Formula, Space group, System, Theory, Remark, Result, observed
orthorhombic Ba2 Ga3 Pd1, No. 69, -, PET-OMat-S (machine-learned potential), without LO-TO splitting, ω_max(Γ) 185 1/cm, -
tetragonal Co1 Hf1 Mn1 Si2, No. 119, -, HSE06, doubtful: it includes the strain energy of another functional's geometry, heat of formation -0.21 eV atom⁻¹, -
rhombohedral As2 Fe3 Hf1 Ti1, No. 160, -, MACE-MPA-0 (machine-learned potential), -, volume per atom 13.7 Å³/atom, -
LaNb2Si2C, P4/mmm, -, r2SCAN+rVV10, doubtful: it includes the strain energy of another functional's geometry, heat of formation -0.68 eV atom⁻¹, -
wolframite-type MnMoO₄, No. 13, -1.5% biaxial strain in the (001) plane, MS-PBEl, -, magnetic moment per atom 0.83 μB per atom, -
trigonal Ba3 Fe1 Mn2 O9, No. 156, +1.5% biaxial strain in the (0001) plane, r²SCAN, doubtful, elastic strain energy 4.848 meV atom⁻¹, -
monoclinic Au1 Cl3, No. 14, +4.5% shear strain between [001] and [010], evGW@r2SCAN, -, computed energy gap 3.91 eV, -
Ba2Fe2O5, P4/mmm, -, HSE06, not the ground state, maximum site-projected spin moment 4.058 μ_B, "BaFeO2.5 (monoclinic vacancy-ordered perovskite, P21/c): ordered moment = 3.8 μB (for Fe, 300 K, neutron powder diffraction)"
rhombohedral As4 Ga7 N3, No. 160, -, r²SCAN, -, heat of formation -0.19 eV atom⁻¹, -
WIrCoCu, F-43m, -, RPA@PBEsol, doubtful: it includes the strain energy of another functional's geometry, heat of formation 0.08 eV atom⁻¹, -
Au3Cd, I4/mmm, -1% uniaxial strain along [110], PBEsol, -, computed energy gap 0.00 eV, -
triclinic As1 Ca2 P2 Sb3, No. 1, -, PBEsol, -, density of states N(E) averaged over approximately EF ± 0.2 eV 0.100 states/eV per atom, -
tetragonal Mg1 O5 Sr4, No. 87, -, PBEsol, -, volume per atom 15.5 Å³/atom, -
monoclinic C₁₄H₈Se₂, No. 14, at 6 GPa, evGW@r2SCAN, -, computed lowest direct band-gap energy E_dir 3.925 eV, -
triclinic CuS₂C₂O₆H₆, No. 2, -, PBE0, -, computed energy gap 4.30 eV, -
tetragonal Al4 Co1 Ni1 Ru2, No. 123, P4/mmm order with 100% unlike pairs, vdW-DF2, -, density of states N(E) averaged over approximately EF ± 0.4 eV 0.344 states/eV per atom, -
trigonal Al1 As1 In1 P1, No. 156, -1.5% uniaxial strain along [1-100], r²SCAN, -, directionally averaged hole effective mass (harmonic mean) 0.240 m_e; elastic strain energy 1.744 meV atom⁻¹; uniaxial stress (tension positive) -1.524 GPa, -
rhombohedral Co6 Ni3 Ti2 W1, No. 160, -, EAM (force field), -, frequency of the lowest Γ-point optical mode (negative values denote imaginary frequencies) 69.32 1/cm, -
rhombohedral Fe4 Ga2 Ni1, No. 166, +0.75% biaxial strain in the (0001) plane, r²SCAN, -, density of states N(E) averaged over approximately EF ± 0.2 eV 0.490 states/eV per atom; spin polarisation of the electronic states near the Fermi level -25.12 %; maximum site-projected spin moment 2.637 μ_B; elastic strain energy 1.415 meV atom⁻¹; average of the two in-plane principal stresses (tension taken as positive) 2.635 GPa, -
cubic Pb1 Te1, No. 221, at 3 GPa, BEEF-vdW, -, volume per atom 30.8 Å³/atom, "Pb1 Te1 (Fm-3m) at ambient pressure: volume = 33.61 Å³/atom (298 K, diffraction)"
rhombohedral Ga1 In1 Mg1 O4, No. 160, -1.6% biaxial strain in the (0001) plane, revTPSS, -, volume per atom 11.7 Å³/atom, -
CoZn6Pd, P4/mmm, at 20 GPa, LDA (VWN), -, density of states N(E) averaged over approximately EF ± 0.2 eV 0.455 states/eV per atom, -
tetragonal In1 Ir2 U2, No. 127, -, PBEsol, -, magnetic moment per atom 0.18 μB per atom, -
VHg, P21/m, -, LDA+SOC, -, density of states N(E) averaged over approximately EF ± 0.2 eV 1.054 states/eV per atom, -